LDA predicts that Ba₄YSbO₈ (Cmmm, #65) has a volume per atom of 16.4 Å3/atom.
CHGNet 0.3.0 (machine-learned potential) gives Ge₃SeTe₂ (Pmmn, #59) a volume per atom of 26.1 Å3/atom.
PBEsol+DMFT predicts that NiGeF₄ (Pmn2₁, #31) has a max. long-lived d moment (PM state) of 1.931 μ_B and a largest instantaneous d-shell moment m_inst of 1.949 μ_B.
r2SCAN+rVV10 predicts that HfSi₄C₃Ge₂ (Imm2, #44) has an electronic density of states near the Fermi level (within about 0.2 eV) of 0.218 states/eV per atom.
AM05 gives BaNbS3 (Pm-3m) (+1% biaxial strain in the (001) plane) an electronic density of states near the Fermi level (within about 0.2 eV) of 0.290 states/eV per atom, an elastic strain energy of 2.168 meV per atom and an avg. in-plane stress (+ = tension) of 1.635 GPa.
As measured, Ni3Sb (Pmmn) has a volume of 13.02 Å³/atom (diffraction). r²SCAN predicts that Ni₃Sb (P6₃/mmc, #194) has a volume per atom of 12.6 Å3/atom.
r²SCAN predicts that CaRh₂S₆ (P3̄1m, #162) (remark: doubtful: the average over energy may be far from the value at the Fermi level itself, and can even change the other way) has an electronic density of states near the Fermi level (within about 0.2 eV) of 0.419 states/eV per atom.
r²SCAN predicts that Si₃GeC₆ (Cm, #8) (-2.4% uniaxial strain parallel to [100]) has a longest Si–X distance (X = first-shell neighbor) of 1.902 Å and an average transverse strain of 0.285 %.
HSE06 predicts that InAlWO6 (P-31c) has a calculated electronic band gap of 4.01 eV.
vdW-DF-C09 predicts that Ga₂S₂ClI (Pmm2, #25) has a volume per atom of 23.5 Å3/atom.
PBEsol predicts that Sn₆SSeTe₄ (Cm, #8) (using the Pb₆SSeTe₄ cell parameters) has a calculated electronic band gap of 0.19 eV.
Measurements on unstrained Mn2AlB2 (Cmmm) find a band gap of 0 eV (metallic, no gap). r²SCAN gives Mn₂AlB₂ MAB phase (uniaxially strained by +2% along [001], zero transverse strain) a calculated electronic band gap of 0.00 eV.